Compound, Space group, Case, Method, Result, experimental value
SrScGa8 intermetallic, C2/m, -, PET-OMat-S (machine-learned potential), lowest optical phonon at the zone centre (negative if imaginary) 40.57 cm⁻¹, -
cubic PbHfO3, -, -, DFT-HSE06, calculated band gap 3.55 eV, "PbHfO3 (perovskite, Pbam): band gap = 3.4 eV (optical measurement)"
Fe3Co2Ni, P4/mmm, -0.5% biaxial strain in the (100) plane, MACE-MPA-0 (machine-learned potential), "energy relative to the unstrained cell 0.311 meV/atom; mean in-plane stress, positive in tension -0.834 GPa", -
ordered Sc0.5Al0.5N, P4/mmm, (100)-plane biaxial strain: +2.4%, SevenNet-l3i5 (machine-learned potential), volume 10.6 Å³/atom, -